When Mo3MnInSnC2 in P3m1 (2 + 2 superlattice) is calculated with PBEsol, the mean atomic volume is 13.8 Å^3/atom.
We ran PET-OMat-S (machine-learned potential) on orthorhombic Rh5 Sn1 in Cmmm, no. 65 and found that its mean atomic volume is 15.0 Å^3/atom.
When IrGa in Pnma is calculated with PET-OMat-S (machine-learned potential), the mean atomic volume is 15.3 Å^3/atom. In experiments on IrGa (Pm-3m), the volume is 13.55 Å³/atom (diffraction).
When orthorhombic Co2 Cu1 Ga2 Ti1 in Amm2, no. 38 is calculated with PBEsol, the mean atomic volume is 12.3 Å^3/atom.
We ran PET-OMat-S (machine-learned potential) on orthorhombic Ag2 Ba1 Ge1 Zn1 in Imm2, no. 44 (remark: doubtful: it relaxed to a cell whose proportions differ from the given one's by over 8%) and found that its mean atomic volume is 24.0 Å^3/atom.
We ran PBEsol on tetragonal Ca1 Mo2 O8 Sr1 in I-4, no. 82 (1 + 1 superlattice) and found that its mean atomic volume is 13.6 Å^3/atom.
When B2 MgLi in Pm-3m is calculated with PBEsol, the mean atomic volume is 19.9 Å^3/atom.
When trigonal Cd2 Hg2 Se1 Te3 in P3m1, no. 156 (4 + 4 superlattice) is calculated with r2SCAN, the mean atomic volume is 33.9 Å^3/atom.
We ran HSE06 on trigonal Al2 Cu2 Hf1 Ni2 Zr1 in P3m1, no. 156 (1 + 1 superlattice) and found that its mean atomic volume is 14.9 Å^3/atom.
We ran HSE06 on Sc4Au2TlCd in P4/mmm (2 + 2 superlattice) and found that its mean atomic volume is 21.1 Å^3/atom.
When tetragonal Au1 Cu1 In2 Pt4 in P4/mmm, no. 123 (1 + 1 superlattice) is calculated with PBEsol, the mean atomic volume is 15.8 Å^3/atom.
When hexagonal Co2 Fe2 Ni1 Pt1 in P6mm, no. 183 (1 + 1 superlattice) is calculated with EAM (force field), the mean atomic volume is 11.4 Å^3/atom.
We ran PBEsol on orthorhombic Ir1 Sn4 in Ccce, no. 68 and found that its mean atomic volume is 22.8 Å^3/atom. Experiment gives Ir1 Sn4 (I41/acd) a volume of 22.66 Å³/atom (diffraction).
We ran PET-OMat-S (machine-learned potential) on trigonal Al1 Ga1 Mg2 Pt2 in P-3m1, no. 164 (2 + 2 superlattice) and found that its mean atomic volume is 16.5 Å^3/atom.
We ran MACE-MPA-0 (machine-learned potential) on monoclinic Al1 Ga2 Mg1 Zn4 in C2/m, no. 12 (1 + 1 superlattice) and found that its mean atomic volume is 17.0 Å^3/atom.
When monoclinic Br1 Cl1 N1 P1 in Cm, no. 8 (2 + 2 superlattice) is calculated with rev-vdW-DF2, the mean atomic volume is 25.2 Å^3/atom.